Calculated properties

compound & space group & case & theory & remark & result & expt. \\
\hline
cubic Cd$_2$LiGe & No. 216 & at 1.5 GPa & DFT (PBE) & - & V/N 19.4 Å^3/atom & - \\
tetragonal indium (In) & No. 139 & - & DFT (PBE) & - & V/N 27.5 Å^3/atom & volume 26.14 Å³/atom (diffraction) \\
monoclinic ordered HgS$_{0.5}$Te$_{0.5}$ & No. 8 & - & DFT (PBE) & - & mean Hg-site bond distance (CN = 4) 2.747 Å & - \\
Sb$_2$SSeI$_2$ & - & atomically thin sheet, +3% biaxial strain in its plane & PBE+D3(BJ) & - & mean nearest-neighbour distance 2.748 Å; geometric thickness (center to center of the outermost atoms) 10.97 Å; minimum distance from Se to its nearest neighbors 2.632 Å; largest Se–ligand distance in the first coordination shell 2.835 Å & - \\
hexagonal ordered MnSe$_{0.5}$Te$_{0.5}$ & No. 187 & - & DFT (PBE) & - & mass per unit volume 6.166 g cm⁻³; mean nearest-neighbour distance 2.741 Å; a-axis length 3.931 Å; cell length c 6.368 Å; mean Se-site bond distance (CN = 6) 2.709 Å & - \\
trigonal ordered Sn$_{0.125}$Ge$_{0.625}$Si$_{0.25}$ & No. 156 & P3m1 order with 20% unlike pairs & DFT (r2SCAN) & - & computed bandgap 0.00 eV & - \\
HfSiC2 & P63mc & - & MACE-MPA-0 (machine-learned potential) & doubtful: it relaxed to a cell whose proportions differ from the given one's by over 8%; without LO-TO splitting & top zone-centre optical mode 684 cm^-1 & - \\
PdP6H12O4 & C2/m & - & r2SCAN+rVV10 & - & E$_{form}$ -0.49 eV atom⁻¹ & - \\